Simulation summary

According to DFT-r2SCAN, ordered Sc$_{0.6}$Al$_{0.2}$Ga$_{0.2}$N in Imm2 (biaxially strained by +2.25% in the (010) plane, cell otherwise fixed) (remark: without LO-TO splitting) has a maximum zone-center phonon frequency (no LO-TO splitting) of 653 cm⁻¹. According to DFT-PBEsol, LiCuIBr in P3m1 (remark: without LO-TO splitting) has a maximum zone-center phonon frequency (no LO-TO splitting) of 304 cm⁻¹. According to MACE-MPA-0 (machine-learned potential), AgCu3Co2Bi2 in R3m (remark: without LO-TO splitting) has a maximum zone-center phonon frequency (no LO-TO splitting) of 228 cm⁻¹. At the DFT-PBE level, MoPtSi in F$\bar{4}$3m (remark: without LO-TO splitting) shows a maximum zone-center phonon frequency (no LO-TO splitting) of 246 cm⁻¹. According to PET-MAD-S 1.6+D3(BJ) (machine-learned potential), rhombohedral GaLaO3 in R-3c (-1.2% biaxial strain in the (0001) plane) (remark: without LO-TO splitting) has a maximum zone-center phonon frequency (no LO-TO splitting) of 742 cm⁻¹. At the DFT-PBE level, Ru$_{3}$Ag in Cmmm (remark: without LO-TO splitting) shows a maximum zone-center phonon frequency (no LO-TO splitting) of 243 cm⁻¹. According to MACE-MPA-0 (machine-learned potential), ordered In$_{0.125}$Ga$_{0.875}$P$_{0.625}$As$_{0.375}$ in Cm (remark: without LO-TO splitting) has a maximum zone-center phonon frequency (no LO-TO splitting) of 357 cm⁻¹. According to DFT-PBE, chalcopyrite silver indium selenide in I$\bar{4}$2d (remark: without LO-TO splitting) has a maximum zone-center phonon frequency (no LO-TO splitting) of 191 cm⁻¹. Measurements on it find a highest zone-centre phonon of 219 cm⁻¹ (single crystal, polarised far-infrared reflectivity at room temperature). At the PET-OMat-S (machine-learned potential) level, α-nickel(II) sulfide in P6$_{3}$/mmc ((0001)-plane biaxial strain: +1.2%) (remark: without LO-TO splitting) shows a maximum zone-center phonon frequency (no LO-TO splitting) of 272 cm⁻¹. As measured, unstrained NiS (R3m) has a highest zone-centre phonon of 370 cm⁻¹ (Raman). According to PET-MAD-S 1.6 (machine-learned potential), ZrSi$_{5}$N$_{8}$ in I$\bar{4}$ (remark: without LO-TO splitting) has a maximum zone-center phonon frequency (no LO-TO splitting) of 991 cm⁻¹. At the EAM (force field) level, ZrTa in Cmmm (remark: without LO-TO splitting) shows a maximum zone-center phonon frequency (no LO-TO splitting) of 195 cm⁻¹. According to PET-OMat-S (machine-learned potential), Ag3CuAu2Sn2 in Amm2 (remark: without LO-TO splitting) has a maximum zone-center phonon frequency (no LO-TO splitting) of 151 cm⁻¹. According to DFT-r2SCAN, ThBiSe in P4/nmm (remark: without LO-TO splitting) has a maximum zone-center phonon frequency (no LO-TO splitting) of 155 cm⁻¹. At the DFT-r2SCAN level, FeCo2 in I4/mmm (remark: without LO-TO splitting) shows a maximum zone-center phonon frequency (no LO-TO splitting) of 268 cm⁻¹. At the DFT (LDA) level, MgCd$_{2}$SSe$_{2}$ in Imm2 (biaxially strained by -3.6% in the (001) plane, cell otherwise fixed) (remark: doubtful; without LO-TO splitting) shows a maximum zone-center phonon frequency (no LO-TO splitting) of 402 cm⁻¹. According to SevenNet-0 (machine-learned potential), Al$_{2}$NP in R3m (remark: without LO-TO splitting) has a maximum zone-center phonon frequency (no LO-TO splitting) of 574 cm⁻¹. At the PET-OMat-S (machine-learned potential) level, a 2D slab of ordered SnS$_{0.5}$Te$_{0.5}$ (remark: without LO-TO splitting) shows a maximum zone-center phonon frequency (no LO-TO splitting) of 264 cm⁻¹. According to DFT-PBE, cubic perovskite CsCdF3 in Pm-3m (+2% biaxial strain in the (111) plane) (remark: without LO-TO splitting) has a maximum zone-center phonon frequency (no LO-TO splitting) of 317 cm⁻¹. According to DFT-r2SCAN, ilmenite-type magnesium metagermanate (remark: without LO-TO splitting) has a maximum zone-center phonon frequency (no LO-TO splitting) of 714 cm⁻¹. When it is measured, the highest zone-centre phonon is 719 cm⁻¹ (powder, 293 K, Raman spectroscopy). At the MACE-MPA-0 (machine-learned potential) level, ordered NaTa$_{0.5}$Nb$_{0.5}$O$_{3}$ in P4/m (remark: without LO-TO splitting) shows a maximum zone-center phonon frequency (no LO-TO splitting) of 880 cm⁻¹. According to DFT-PBEsol, alpha-Al2O3 in R-3c (remark: without LO-TO splitting) has a maximum zone-center phonon frequency (no LO-TO splitting) of 734 cm⁻¹. When it is measured, the highest zone-centre phonon is 751 cm⁻¹ (corundum, ceramic, Raman backscattering). According to MACE-MPA-0 (machine-learned potential), Al4BiAs2Sb in R3m (remark: without LO-TO splitting) has a maximum zone-center phonon frequency (no LO-TO splitting) of 339 cm⁻¹. At the PET-OMat-S (machine-learned potential) level, GaAlAsSb in R3m (-1% uniaxial strain along [0001]) (remark: without LO-TO splitting) shows a maximum zone-center phonon frequency (no LO-TO splitting) of 314 cm⁻¹. According to DFT-r2SCAN, a sheet of PbSe (remark: without LO-TO splitting) has a maximum zone-center phonon frequency (no LO-TO splitting) of 177 cm⁻¹. According to PET-OMat-S (machine-learned potential), Ti$_{2}$PdSi$_{3}$ in C222 (remark: without LO-TO splitting) has a maximum zone-center phonon frequency (no LO-TO splitting) of 391 cm⁻¹. According to PET-OMAD-S+D3(BJ) (machine-learned potential), In2SeS in R3m (+0.75% biaxial strain in the (0001) plane) (remark: without LO-TO splitting) has a maximum zone-center phonon frequency (no LO-TO splitting) of 264 cm⁻¹. At the DFT-r2SCAN level, ordered In$_{0.4}$Ga$_{0.2}$Al$_{0.4}$P in R3m (remark: without LO-TO splitting) shows a maximum zone-center phonon frequency (no LO-TO splitting) of 460 cm⁻¹. At the DFT (LDA) level, hexagonal-diamond germanium ((0001)-plane biaxial strain: +2.4%) (remark: without LO-TO splitting) shows a maximum zone-center phonon frequency (no LO-TO splitting) of 288 cm⁻¹. Experiment gives unstrained Ge (4-layer polytype, P63/mmc) a highest zone-centre phonon of 299 cm⁻¹ (powder, Raman). According to DFT (LDA), Cd2ZnS2Se in I-4m2 (-0.5% biaxial strain in the (001) plane) (remark: without LO-TO splitting) has a maximum zone-center phonon frequency (no LO-TO splitting) of 313 cm⁻¹. At the SevenNet-0+D3(BJ) (machine-learned potential) level, LaY$_{2}$LuO$_{6}$ in P3m1 (remark: without LO-TO splitting) shows a maximum zone-center phonon frequency (no LO-TO splitting) of 542 cm⁻¹. At the PET-OMAD-S (machine-learned potential) level, Li$_{6}$ZnO$_{4}$ in P4$_{2}$/nmc (remark: without LO-TO splitting) shows a maximum zone-center phonon frequency (no LO-TO splitting) of 683 cm⁻¹. According to DFT-PBE, TaSiGe$_{2}$ in P$\bar{4}$m2 (remark: without LO-TO splitting) has a maximum zone-center phonon frequency (no LO-TO splitting) of 313 cm⁻¹.